We ran PBE on Ta₃Fe (Fm3̄m) and found that its magnetic moment is 0.1 μB per atom.
Experimentally, Ni0.5Pt0.5 (alloy, Fm-3m) has a saturation moment per atom of 0.22 μB (average moment per atom). We ran PBE on CuAu-type NiPt and found that its magnetic moment is 0.5 μB per atom.
We ran LDA on the (110) surface of Fe₂PtPd (Pmmm) (8.7-Å-thick slab) and found that its magnetic moment is 1.6 μB per atom.
We ran vdW-DF2 on the (110) surface of B2 NiMn (4.1-Å-thick slab) and found that its magnetic moment is 2.2 μB per atom.
As measured, Mn3In (gamma-brass (D8_2) type, I-43m) has a saturation moment per atom of 0.038 μB (77 K). We ran r2SCAN on Mn₃In (P6̄m2) and found that its magnetic moment is 2.5 μB per atom.
When the (100) surface of TaMnGe₄ (C2/m) (12.2-Å-thick slab) is calculated with LDA, the magnetic moment is 0.2 μB per atom.
When the (111) surface of L12 Ni3Fe (Pm-3m) (6.1 Å film) is calculated with vdW-DF-cx, the magnetic moment is 1.3 μB per atom.
When a sheet of CrSBr is calculated with HSE06, the magnetic moment is 1.0 μB per atom.
When the (110) surface of Mn2GaAl (Pmmm) (10.9 Å film) is calculated with PW91, the magnetic moment is 1.4 μB per atom.
When the (111) surface of Co₃Cu (Pm3̄m) (6.1-Å-thick slab) is calculated with PBE, the magnetic moment is 1.3 μB per atom.
Experiment gives MnB (Pnma) a saturation moment per atom of 0.96 μB (0 K). We ran PBE on FeB-type MnB (Pnma) and found that its magnetic moment is 0.9 μB per atom.
When a sheet of WV₂MoO₁₀ (P4̄) (2L) is calculated with PBE+D3(BJ), the magnetic moment is 0.1 μB per atom.
When HfTiV₂O₈ (P1) is calculated with HSE06, the magnetic moment is 0.2 μB per atom.
We ran PBEsol on the (11-20) surface of CrCdSTe (P3m1) (7.6 Å film) and found that its magnetic moment is 0.8 μB per atom.
When a (11-20) film of PtCu (thickness ≈ 10 Å, indexed as {110} in the underlying cubic cell, Co substituted for the outermost Cu) is calculated with AM05, the magnetic moment is 0.4 μB per atom.
When Fe₃Co₂ (Fmmm) is calculated with r2SCAN, the magnetic moment is 2.3 μB per atom.
When the (110) surface of B2 GdCd (5.3-Å-thick slab) is calculated with r2SCAN, the magnetic moment is 4.0 μB per atom.
In the lab, CoPd (Fm-3m) shows a saturation moment per atom of 1.16 μB (extrapolated to 0 K and infinite field, magnetic induction). We ran PBEsol on CoPd (P6̄m2) and found that its magnetic moment is 1.1 μB per atom.
We ran PBE on Co₃ZnF₈ (P2/m) and found that its magnetic moment is 0.8 μB per atom.
When CrSb2 (I4/mcm) is measured, the saturation moment per atom is 0.4 μB (saturation moment). When CrSb2 (Pnnm) is calculated with PBE (remark: not the ground state), the magnetic moment is 0.9 μB per atom.
In experiments on MnFe4B2Si (alloy, tetragonal Cr5B3 type, I4/mcm), the saturation moment per atom is 1.065 μB (5 K, SQUID magnetometry). We ran PBE on MnFe4B2Si (I4/mcm) and found that its magnetic moment is 1.0 μB per atom.
When the (110) surface of MnCuCdAl (P4mm) (6.0-Å-thick slab) is calculated with PBEsol, the magnetic moment is 0.8 μB per atom.
When the (110) surface of ScHfCo₂ (Fm3̄m) (8.9-Å-thick slab) is calculated with BLYP, the magnetic moment is 0.0 μB per atom.
When a sheet of CoC₂N₂S₂ (C2/m) (1L nanosheet) is calculated with r2SCAN+rVV10, the magnetic moment is 0.4 μB per atom.
When the (001) surface of Fe (Fm3̄m) (5.5-Å-thick slab) is calculated with WC, the magnetic moment is 2.5 μB per atom.
In the lab, SrFeO3 (Pm-3m) shows a saturation moment per atom of 0.7 μB (in a saturating field, 4 K, pulsed-field magnetization along [111]). We ran PBE on cubic SrFeO₃ and found that its magnetic moment is 0.7 μB per atom.
We ran revPBE on a sheet of CoCl2 (P-3m1) (2 layers) and found that its magnetic moment is 1.0 μB per atom.
We ran LDA on CsVBr3 (P63/mmc) (remark: not the ground state) and found that its magnetic moment is 0.6 μB per atom.
We ran LDA on a sheet of CdNi₂Br₆ (C2/m) (1L nanosheet) and found that its magnetic moment is 0.4 μB per atom.
We ran BLYP on the (110) surface of Fe₂CoNi (P4/mmm) (4.0-Å-thick slab) (remark: doubtful: the cells may differ in a second way, such as a distortion that only some of them made, so their differences needn't come from the stated change) and found that its magnetic moment is 2.0 μB per atom.
When Co3Ir (Pm-3m) is calculated with PBE, the magnetic moment is 1.4 μB per atom.
When RuCoNi (P3m1) is calculated with PBEsol, the magnetic moment is 0.5 μB per atom.